{"compound": "tetragonal Na3PS4", "space_group": "No. 114", "method": "optB88-vdW", "remark": "without LO-TO splitting", "top zone-centre optical mode [cm⁻¹]": 528, "expt.": "highest zone-centre phonon = 570 cm⁻¹ (powder, 100 K, Raman)"}
{"compound": "tiemannite (HgSe)", "method": "AM05", "remark": "without LO-TO splitting", "top zone-centre optical mode [cm⁻¹]": 119, "expt.": "highest zone-centre phonon = 133 cm⁻¹ (90 K, Raman scattering)"}
{"compound": "rock-salt SrO", "space_group": "Fm-3m", "method": "DFT-PBE", "remark": "without LO-TO splitting", "top zone-centre optical mode [cm⁻¹]": 189, "expt.": "highest zone-centre phonon = 224 cm⁻¹"}
{"compound": "rock-salt SrS", "space_group": "Fm-3m", "method": "HSEsol", "remark": "without LO-TO splitting", "top zone-centre optical mode [cm⁻¹]": 189, "expt.": "zone-centre TO phonon = 194 cm⁻¹ (NaCl type)"}
{"compound": "trigonal PtSe2", "space_group": "No. 164", "method": "OFR2", "remark": "without LO-TO splitting", "top zone-centre optical mode [cm⁻¹]": 224}
{"compound": "RbCoF3", "space_group": "Pm-3m", "method": "DFT-PBEsol", "remark": "without LO-TO splitting", "top zone-centre optical mode [cm⁻¹]": 371, "expt.": "highest zone-centre phonon = 372.6 cm⁻¹ (infrared reflectivity fit)"}
{"compound": "PbFCl-type BiOBr", "method": "r2SCAN+rVV10, harmonic", "remark": "without LO-TO splitting", "top zone-centre optical mode [cm⁻¹]": 472}
{"compound": "Ti2InC MAX phase", "method": "DFT-r2SCAN", "remark": "without LO-TO splitting", "top zone-centre optical mode [cm⁻¹]": 632}
{"compound": "orthorhombic K4Nb6O17", "space_group": "No. 33", "method": "RPBE", "remark": "without LO-TO splitting", "top zone-centre optical mode [cm⁻¹]": 873}
{"compound": "Nb2CAs MAX phase", "method": "DFT-PBEsol", "remark": "without LO-TO splitting", "top zone-centre optical mode [cm⁻¹]": 627}
{"compound": "cubic double perovskite Ba2MgWO6", "method": "r2SCAN0", "remark": "without LO-TO splitting", "top zone-centre optical mode [cm⁻¹]": 850, "expt.": "highest zone-centre phonon = 807 cm⁻¹ (300 K, Raman spectroscopy)"}
{"compound": "monoclinic Na2Ti3O7", "space_group": "No. 11", "method": "vdW-DF2", "remark": "without LO-TO splitting", "top zone-centre optical mode [cm⁻¹]": 852}
{"compound": "rock-salt NiO", "method": "optB88-vdW", "remark": "without LO-TO splitting", "top zone-centre optical mode [cm⁻¹]": 350, "expt.": "highest zone-centre phonon = 399 cm⁻¹ (at room temperature, by infrared reflectivity, on a single crystal)"}
{"compound": "1T-TiSe2", "space_group": "P-3m1", "method": "revTPSS", "remark": "without LO-TO splitting", "top zone-centre optical mode [cm⁻¹]": 301}
{"compound": "1T-ZrS2", "space_group": "P-3m1", "method": "optB86b-vdW", "remark": "without LO-TO splitting", "top zone-centre optical mode [cm⁻¹]": 321, "expt.": "highest zone-centre phonon = 335 cm⁻¹ (Raman at room temperature)"}
{"compound": "GaSb", "method": "PBE+D3", "remark": "without LO-TO splitting", "top zone-centre optical mode [cm⁻¹]": 221, "expt.": "highest zone-centre phonon = 225.6 cm⁻¹ (zinc blende, Raman scattering)"}
{"compound": "Ta4AlC3 MAX phase", "method": "RPBE", "remark": "without LO-TO splitting", "top zone-centre optical mode [cm⁻¹]": 660, "expt.": "highest zone-centre phonon = 685 cm⁻¹ (α, highest Raman-active mode, E1g, Raman spectroscopy)"}
{"compound": "NaCl-type SrSe", "method": "AM05", "remark": "without LO-TO splitting", "top zone-centre optical mode [cm⁻¹]": 131, "expt.": "zone-centre TO phonon = 141 cm⁻¹"}
{"compound": "spinel ZnCo2O4", "method": "LAK", "remark": "without LO-TO splitting", "top zone-centre optical mode [cm⁻¹]": 713, "expt.": "ZnCo2O4 (Fd-3m): highest zone-centre phonon = 717.8 cm⁻¹ (film, resonance Raman)"}
{"compound": "hcp Mg", "space_group": "No. 194", "method": "vdW-DF2", "remark": "without LO-TO splitting", "top zone-centre optical mode [cm⁻¹]": 232, "expt.": "highest zone-centre phonon = 7.23 THz, or 241 cm⁻¹ (hcp, 290 K, Γ3+ mode, from force-constant fit to measured phonon data)"}
{"compound": "trigonal Li2ZrF6", "method": "r2SCAN+D4", "remark": "without LO-TO splitting", "top zone-centre optical mode [cm⁻¹]": 581}
{"compound": "tetragonal WOCl4", "space_group": "No. 79", "method": "BLYP", "remark": "without LO-TO splitting", "top zone-centre optical mode [cm⁻¹]": 829}
{"compound": "monoclinic KPb2Cl5", "space_group": "No. 14", "method": "r2SCAN0", "remark": "it relaxed far from the starting structure; without LO-TO splitting", "top zone-centre optical mode [cm⁻¹]": 220}
{"compound": "GaN", "method": "DFT-HSE06", "remark": "without LO-TO splitting", "top zone-centre optical mode [cm⁻¹]": 708, "expt.": "highest zone-centre phonon = 692 cm⁻¹ (300 K, inelastic x-ray scattering)"}